| Formula | Space group | Case | Functional | Remark | Result | lab value |
|---|---|---|---|---|---|---|
| CuCo | P-6m2 | -1% uniaxial strain parallel to [11-20] | WC | - | net magnetization 0.77 Bohr magnetons per atom | - |
| CuAl | R-3m | - | DFT (PBE) | - | DOS near EF (about ±0.2 eV) 0.329 states/eV per atom; mean magnitude of the group velocity on the Fermi surface 9.242 10⁵ m/s | - |
| Cu2HgCa3O6 | P2/m | - | SevenNet-0 (machine-learned potential) | - | mean atomic volume 13.1 Å^3/atom | - |
| Pd | Fm-3m | - | rSCAN | - | DOS near EF (about ±0.2 eV) 2.066 states/eV per atom; mean magnitude of the group velocity on the Fermi surface 2.924 10⁵ m/s; G_VRH 42.46 GPa; Hill-averaged Young's modulus 118.5 GPa; elastic constant C11 218.0 GPa; elastic constant C12 173.8 GPa | shear modulus 44.1 GPa (polycrystal, 293 K), Young's modulus 112 GPa (fcc, 298 K), C11 226.1 GPa (single crystal, 300 K), C12 176 GPa (cubic, single crystal) |
| HgCsBr3 | P63mc | - | DFT (PBEsol) | - | mean atomic volume 34.5 Å^3/atom | HgCsBr3 (P32): volume 37.04 Å³/atom (296 K, diffraction) |
| Zr6CN5 | P-3m1 | - | DFT (PBE) | - | DOS near EF (about ±0.4 eV) 0.309 states/eV per atom | - |
| LaZn | Pm-3m | - | RPBE | - | calculated energy band gap 0.00 eV | band gap 0 eV (B2, a metal, no gap) |
| ilmenite NiTiO3 | - | - | DFT-LDA | - | calculated energy band gap 0.00 eV | - |
| TiPbO3 | P4mm | biaxially strained by +2.4% in the (001) plane | DFT (PBEsol) | - | mean atomic volume 12.6 Å^3/atom | unstrained TiPbO3 (P4mm): volume 12.63 Å³/atom (diffraction) |
| B2 ZnAu | - | - | DFT (PBE) | - | DOS near EF (about ±0.2 eV) 0.241 states/eV per atom | - |
| NiAs-type CrSb | P63/mmc | - | DFT-LDA | - | net magnetization 1.30 Bohr magnetons per atom | - |
| FeTa2Zr | P4/mmm | - | SevenNet-l3i5 (machine-learned potential) | - | G_VRH 23.83 GPa; Hill-averaged Young's modulus 68.12 GPa; elastic constant C11 195.6 GPa; elastic constant C12 152.7 GPa; elastic constant C13 146.9 GPa; elastic constant C33 173.9 GPa | - |
| WTaAs2 | Pmm2 | biaxially strained by -2.4% in the (100) plane | PET-OMat-S (machine-learned potential) | - | frequency of the lowest Γ-point optical mode (negative values denote imaginary frequencies) 75.37 1/cm | - |
| ordered AlSb0.25As0.75 | P-43m | ε_biax = +1.5% in the (001) plane, all other strains zero | LDA+SOC | - | calculated Eg^dir 0.486 eV | - |
| ReMoW2S8 | Pmm2 | - | GFN1-xTB (tight binding) | doubtful: it relaxed to a cell whose proportions differ from the given one's by over 8% | mean atomic volume 17.3 Å^3/atom | - |
| Sn | Pm-3m | - | DFT (PBE) | - | elastic constant C44 3.04 GPa; νH 0.366 | Sn (I41/amd): Poisson's ratio 0.33 (293 K, annealed) |
| ordered Hf0.125Ti0.875Si | Cm | -2.4% uniaxial strain parallel to [010] | DFT-LDA | - | mean atomic volume 14.4 Å^3/atom | - |
| Hg2Mg2OF6 | Pmmn | - | SevenNet-l3i5 (machine-learned potential) | - | frequency of the lowest Γ-point optical mode (negative values denote imaginary frequencies) -68.22 1/cm | - |
| NaAuTe4 | P2/c | - | DFT (PBE) | - | calculated energy band gap 0.42 eV | - |
| Al2CoIr | P4/mmm | +0.8% uniaxial strain parallel to [100] | DFT (PBEsol) | - | cell parameter along the c axis 5.778 angstrom; ρ 10.21 g/cm3; mean nearest-neighbour distance 2.502 angstrom; minimum distance from Al to its nearest neighbors 2.476 angstrom; distance from Al to its farthest first-shell neighbor 3.066 angstrom; mean transverse strain ε_trans -0.223 % | - |
| NbZr2N3 | P-3m1 | biaxially strained by +1% in the (0001) plane | PET-MAD-S 1.6 (machine-learned potential) | - | strain energy 2.481 meV atom⁻¹; mean biaxial stress (tension positive) 3.496 GPa | - |
| WAs2 | C2/m | -0.8% biaxial strain in the (010) plane | PET-OMat-S (machine-learned potential) | - | mean atomic volume 17.2 Å^3/atom | - |
| SiO2 | Fd-3m | -1.2% uniaxial strain parallel to [001] | Vashishta (force field) | - | strain energy 0.309 meV atom⁻¹; longitudinal stress in uniaxial tension (+) or compression (−) -0.440 GPa | - |
| SnK2GeCl6 | Pm | biaxially strained by +0.75% in the (100) plane | DFT (r2SCAN) | doubtful | directionally averaged hole effective mass (harmonic mean) 0.976 m_0 | - |